PET-MAD-S 1.6 (machine-learned potential) run on PbSnSSe (R3m, no. 160), point defect Al_{Sn}, 1 out of 7 finished: ΔE_sub = -0.66 eV
optB88-vdW run on Ba2Hf7O16 (R-3), neutral Hf vacancy (6-fold site), 25-atom cell finished: calculated largest gap near EF = 4.427 eV, calculated electronic gap between occupied and empty levels = 0.000 eV
LDA run on TiO2 (Pnma), (010) surface, 7.5 Å film finished: calculated E_gap = 3.11 eV; vs measured: bulk TiO2 (phase not stated): band gap = 3.0 eV (bulk)
SevenNet-0 (machine-learned potential) run on NbWSe3Te (P3m1, no. 156), neutral point defect V_{Se} (site 1 of 3), supercell size: 24 atoms, reference: pure elements (remark: doubtful: it includes the strain energy of another functional's geometry) finished: ΔEf = 2.06 eV
PBEsol run on Ta2NbC3 (001) (Immm, no. 71), film thickness 4.7 Å finished: mean density of states in a window of roughly ±0.2 eV centred on EF = 0.664 states/eV per atom
PBE run on ordered NaCl0.2Br0.8 (100) (I4/mmm, no. 139), film thickness 4.2 Å finished: surface formation energy = 0.22 J/m²
PET-OMat-S+D3(BJ) (machine-learned potential) run on ordered Ga0.6Al0.4Sb (11-20) (R3m, no. 160), film thickness 6.5 Å finished: surface formation energy = 0.71 J/m²
PBE run on wurtzite AlN (P63mc), (10-10) surface, 10.8 Å film finished: ionisation energy = 5.63 eV; vs measured: AlN (P63mc): ionisation energy = 9.5 eV (air-exposed epitaxial film, unchanged after sputter and anneal, synchrotron ARUPS)
PBE run on HfSiC2 (11-20) (R3m, no. 160), film thickness 9.8 Å finished: conduction band minimum below the vacuum level = 2.88 eV
PBE run on ordered MoP0.5As1.5 (Cm, no. 8) finished: mean density of states in a window of roughly ±0.4 eV centred on EF = 0.346 states/eV per atom
PET-OMAD-S (machine-learned potential) run on WMoGeSi3 (P2_1/m, no. 11), neutral point defect V_{Si} (next to 2 Ge, 2 Mo, 3 Si and 3 W), supercell size: 24 atoms, reference: pure elements finished: ΔEf = 2.14 eV
PBEsol run on NbO (110) (Pm-3m, no. 221), film thickness 6.9 Å finished: surface formation energy = 2.78 J/m²
r²SCAN run on pyrite FeS2 (Pa-3, no. 205), neutral point defect V_{Fe}, simulation box of 24 atoms finished: total magnetization of the cell = 2 μ_B, maximum local spin moment = 0.355 μ_B
PBEsol run on ordered Hf0.25Ti0.75N (C2/m, no. 12) finished: cell parameter a = 10.03 Å, b lattice parameter = 3.035 Å, cell parameter along the c axis = 5.270 Å, theoretical density = 7.946 g/cm3, average nearest-neighbor distance = 2.100 Å, β (conventional cell) = 99.92 degrees
PBEsol run on SrB6 (Pm-3m), (110) surface, 8.9 Å film finished: calculated E_gap = 0.00 eV; vs measured: bulk SrB6 (cubic hexaboride (CaB6 type), Pm-3m): band gap = 1.0 eV (20 K, ARPES)
LDA run on Cd3Mg2ZnTe6 (P31m) finished: harmonic mean of the directional hole effective masses = 0.248 mₑ